Computed values

[DFT (r2SCAN)] GaTa4SiC2 (P-6m2): volume per atom = 13.9 Å³/atom
[r2SCAN+rVV10] Sc(NO3)2(OH)·3H2O (P-1): volume per atom = 9.4 Å³/atom
[DFT (r2SCAN)] GaEuTeO6 (P312): volume per atom = 12.7 Å³/atom
[r2SCAN+rVV10] Np3MnRb2S8 (R3m): volume per atom = 31.3 Å³/atom
[DFT (r2SCAN)] Pt2LaBa (P4/mmm): volume per atom = 26.3 Å³/atom
[DFT (r2SCAN)] Mg3Sc (P4/mmm): volume per atom = 22.8 Å³/atom
[DFT (r2SCAN)] K3Ta2AsS11 (Cc): volume per atom = 25.5 Å³/atom; vs observed: volume = 24.22 Å³/atom (100 K, diffraction)
[DFT (r2SCAN)] Ra2AlCmO5 (P21/m): volume per atom = 17.4 Å³/atom